When Al$_{3}$Ru$_{2}$ [I4/mmm] is calculated with PBEsol+DMFT, the maximum PM-phase persistent d-shell moment is 0.027 μ_B and the maximum equal-time d-shell moment is 1.364 μ_B.
When the (100) surface of AgCuIn2Se4 [I-42m] (14.8 Å film) is calculated with HLE16, the theoretical electronic band gap is 0.35 eV. In the lab, AgCuIn2Se4 (alloy, I-42d) shows a band gap of 1.14 eV (film, optical absorption).
We ran MS-PBEl on the (10-10) In$_{6}$Y$_{2}$La surface [P6/mmm] (thickness t = 22.1 Å) and found that its vacuum work function is 3.96 eV.
When Ag$_{3}$Ti [Fm-3m] is calculated with EAM (force field), the volume per atom is 17.7 A^3/atom.
When neutral antisite silver on the scandium sublattice in Ag$_{4}$Sc$_{3}$Ge$_{2}$ [P31m] (simulation box of 27 atoms) is calculated with r²SCAN+SOC, the electronic DOS in a window of about ±0.4 eV centered on the Fermi energy is 0.470 states/eV per atom.
We ran TM on In$_{3}$Fe [P4$_{2}$/mnm] and found that its theoretical electronic band gap is 0.24 eV.
We ran HSE06 on the (110) IrRuMnNb surface [F-43m] (thickness t = 4.4 Å) (remark: doubtful: it includes the strain energy of another functional's geometry) and found that its surface energy is 2.53 J/m^2.
We ran r²SCAN on the (010) Al$_{3}$Ga$_{2}$Ag surface [C2/m] (thickness t = 4.3 Å) and found that its surface energy is 0.85 J/m^2.